DFT results

## θ-Al2O3 (C2/m), +3.38% shear strain between [001] and [010]
HSE06+D3(BJ) results
calculated minimum direct energy gap: 6.565 eV
experiment: unstrained Al2O3 (corundum, R-3c): band gap 9.1 eV (300 K, normal-incidence specular reflectance)

## β-Si<sub>3</sub>N<sub>4</sub> (P6<sub>3</sub>/m, hexagonal), started as P63/m
PBE results
calculated minimum direct energy gap: 4.446 eV
experiment: Si3N4 (cubic spinel, Fd-3m): band gap 4.8 eV (powder, soft X-ray absorption and emission spectroscopy)

## SnPtS<sub>4</sub> (P2/m, monoclinic), +0.5% biaxial strain in the (100) plane
mBJ results
calculated minimum direct energy gap: 1.508 eV

## SnHfO<sub>4</sub> (P-42<sub>1</sub>m, tetragonal)
HSE06@PBE results
calculated minimum direct energy gap: 4.073 eV

## AgThCuS<sub>3</sub> (Cmcm, orthorhombic)
HSE06 results
calculated minimum direct energy gap: 2.787 eV

## CaSnS<sub>2</sub> (R-3m, rhombohedral), on the lattice of CaPbS2
PBEsol results
calculated minimum direct energy gap: 1.148 eV

## InGaO3 (R3c), +1.6% biaxial strain in the (0001) plane, other dimensions held
PBE0 results
calculated minimum direct energy gap: 3.888 eV
experiment: unstrained InGaO3 (β-Ga2O3 type, C2/m): band gap 3.3 eV (approximate)

## ZnO (F-43m), +2% biaxial strain in the (111) plane
HSE06@PBE results
calculated minimum direct energy gap: 2.221 eV
experiment: unstrained ZnO (zinc blende, F-43m): band gap 3.27 eV

## ordered AlTe<sub>0.5</sub>Se<sub>0.375</sub>S<sub>0.125</sub> (P3m1, trigonal)
r2SCAN+D3(BJ) results
calculated minimum direct energy gap: 1.656 eV

## ordered ZrGe<sub>0.5</sub>Si<sub>0.5</sub>O<sub>4</sub> (Cmmm, orthorhombic)
PBE results
calculated minimum direct energy gap: 1.178 eV

## ScBiAl<sub>2</sub>O<sub>6</sub> (R3, rhombohedral)
PBE0 results
remark: doubtful: the step to a band edge, which was taken from another method's bands, may not hold here
calculated minimum direct energy gap: 5.106 eV

## AgMg2GaSe4 (Pmn21), +1.2% biaxial strain in the (010) plane
HSE06@PBE results
calculated minimum direct energy gap: 2.401 eV

## ordered Hf<sub>0.5</sub>Zr<sub>0.25</sub>Ti<sub>0.25</sub>O<sub>2</sub> (C222, orthorhombic), +1% biaxial strain in the (001) plane
HSE06 results
calculated minimum direct energy gap: 4.659 eV

## CdGeSb2Se5 (P3m1), -0.5% biaxial strain in the (0001) plane
HSE06@PBE results
remark: doubtful: the step to a band edge, which was taken from another method's bands, may not hold here
calculated minimum direct energy gap: 0.530 eV

## ordered Ge<sub>0.5</sub>Si<sub>2.5</sub>N<sub>4</sub> (I-4, tetragonal)
HSE06@PBE results
calculated minimum direct energy gap: 5.391 eV

## In<sub>2</sub>AlP<sub>3</sub> (P3m1, trigonal)
PBEsol results
calculated minimum direct energy gap: 1.154 eV

## Pb<sub>3</sub>SeTe<sub>2</sub> (P-6m2, hexagonal)
rev-vdW-DF2 results
calculated minimum direct energy gap: 0.563 eV

## TiSSe, sheet, on the lattice of SnSSe
HSE06 results
calculated minimum direct energy gap: 1.046 eV

## Zn<sub>2</sub>Ta<sub>2</sub>O<sub>7</sub> (C2/m, monoclinic)
r2SCAN results
calculated minimum direct energy gap: 4.020 eV

## Na<sub>2</sub>YAgBr<sub>6</sub> (Fm-3m, cubic)
HSE06@PBE results
calculated minimum direct energy gap: 4.108 eV

## ZnSn<sub>3</sub>O<sub>4</sub> (P4mm, tetragonal), at 1 GPa
PBE0@PBE results
calculated minimum direct energy gap: 2.928 eV

## ordered Ge<sub>0.125</sub>Si<sub>0.875</sub> (P3m1, trigonal)
r2SCAN+rVV10 results
calculated minimum direct energy gap: 1.187 eV

## SiC3 (Imm2), +3% uniaxial strain along [100], other dimensions held
HSE06@PBE results
calculated minimum direct energy gap: 2.227 eV

## ordered Mg<sub>0.75</sub>Zn<sub>0.25</sub>O (P4/mmm, tetragonal)
LDA (VWN) results
calculated minimum direct energy gap: 3.522 eV

## Cs6OCl4 (R-3c), -1% biaxial strain in the (0001) plane
PBE results
calculated minimum direct energy gap: 2.025 eV

## Pb2HfTiO6 (P4mm), -0.8% biaxial strain in the (001) plane
PBE results
calculated minimum direct energy gap: 2.324 eV

## Mg<sub>2</sub>Zn<sub>4</sub>S<sub>3</sub>Se<sub>3</sub> (P3m1, trigonal)
r2SCAN results
calculated minimum direct energy gap: 2.266 eV

## ordered SrZr<sub>0.5</sub>Ti<sub>0.5</sub>O<sub>3</sub> (P4/mmm, tetragonal)
PBEsol results
calculated minimum direct energy gap: 2.119 eV

## tetragonal PbTiO3 (P4mm)
PBEsol+U results
calculated minimum direct energy gap: 2.141 eV

## In<sub>2</sub>AlAs<sub>3</sub> (P3m1, trigonal)
r2SCAN results
calculated minimum direct energy gap: 0.663 eV

## ordered In<sub>0.5</sub>Al<sub>0.5</sub>N (P3m1, trigonal), on the lattice of GaAlN2
GW (G0W0 from LDA) results
calculated minimum direct energy gap: 2.858 eV
experiment: In0.5Al0.5N (alloy, wurtzite, P63mc): optical gap 2.56 eV (film, sputtered on sapphire, degenerate n-type 10^20-10^21 cm-3, Burstein-Moss shifted)

## Ga2PAs (Pmc21)
HSE06@PBE results
calculated minimum direct energy gap: 1.629 eV
experiment: GaP0.5As0.5 (alloy, F-43m): smallest direct gap 2.04 eV (polycrystal, 1e+17 carriers per cm³, 300 K, electroreflectance)